Ga4Al3N5AsP (Cm) by DFT-PBEsol -> volume 13.3 Å³ per atom
silver indium telluride AgInTe2 (I-42d) by DFT (LDA) -> volume 31.6 Å³ per atom [lab value: volume 33.02 Å³/atom (diffraction)]
CsCl-type PdCu, under 16 GPa by DFT-r2SCAN -> volume 12.3 Å³ per atom [lab value: PdCu (Pm-3m) at ambient pressure: volume 13.34 Å³/atom (diffraction)]
Ba2AgO2I (R-3m) by DFT-PBEsol -> volume 27.7 Å³ per atom
Nb2Mo4IrAl intermetallic (Pm) by PET-OMAD-S (machine-learned potential) -> volume 15.6 Å³ per atom
Zr3PdZn2 intermetallic (P4mm) by DFT-PBEsol -> volume 18.1 Å³ per atom
calcium magnesium telluride Ca2MgTe3 (Immm) by DFT-PBEsol -> volume 29.4 Å³ per atom
Pt3Se4Te2 (P3m1) by HSE06+D3(BJ) -> volume 20.3 Å³ per atom
Ta2ZnAl intermetallic (Amm2), +2% (001) biaxial strain by DFT-r2SCAN -> volume 16.6 Å³ per atom
AlB2-type ZrB2 (P6/mmm) by AM05 -> volume 10.0 Å³ per atom [lab value: volume 10.18 Å³/atom (diffraction)]
Sb3Te2 (R-3m) by DFT-HSE06 -> volume 31.3 Å³ per atom
α-quartz GeO2, -1.5% (0001) biaxial strain by DFT-PBEsol -> volume 13.3 Å³ per atom [lab value: unstrained GeO2 (P3121): volume 13.54 Å³/atom (298 K, diffraction)]